DFT results

In experiments on TbB3O6 (C2/c), the volume is 9.72 Å³/atom (293 K, diffraction). With r2SCAN, we obtain for TbB3O6 in C2/c a volume of 9.6 Å³/atom. Calculations on Sc₂ZrMo₂C₅ in #160 with isotropic Eliashberg theory in PBEsol yield a superconducting temperature by isotropic Eliashberg theory of 17.6 K. With r²SCAN+U, we obtain for ZnCrTeO₆ in #102 a formation energy of -1.57 eV/atom. Calculations on LaSbSiO₆ in #11 with HSE06 yield a calculated band gap of 4.52 eV.